* HfW3C2 (P63/mmc): WC density of states within about 0.4 eV of the Fermi level 0.724 states/eV per atom
* tetragonal RhAl2 (P4/mmm, no. 123), at the lattice parameters of Al2Cu: r²SCAN density of states within about 0.2 eV of the Fermi level 0.379 states/eV per atom, mean Fermi velocity 7.870 10⁵ m/s
* SnSi5 (Imm2): GFN1-xTB (tight binding) lowest optical phonon at the zone centre (negative if imaginary) 74.40 cm⁻¹
* Cu2WS4, sheet, +4% uniaxial strain in its plane, at right angles to a shortest lattice vector: r²SCAN (remark: without LO-TO splitting) top optical phonon 458 cm⁻¹
* B2 RhFe: r²SCAN bulk modulus 217 GPa
* rhombohedral ordered Mg0.6Zn0.4O (R-3m, no. 166), P = 2 GPa: rigid-ion Morse (force field) volume 9 Å³ per atom
* orthorhombic PVO4 (Cmcm, no. 63), spins antiparallel between neighbouring (001) planes: r²SCAN volume 11 Å³ per atom [experiment: PVO4 (Cmcm): volume = 10.65 Å³/atom (diffraction)]
* orthorhombic NbGe2 (Pnma, no. 62): PBE density 7.639 g/cm³, mean distance to the nearest neighbour 2.658 Å, lattice constant a 6.523 Å, lattice constant b 3.518 Å, lattice constant c 9.025 Å, mean distance from the Nb site to its 9 nearest neighbours 2.768 Å [experiment: NbGe2 (CrSi2 type, P6222): density = 8.295 g/cm³ (X-ray density)]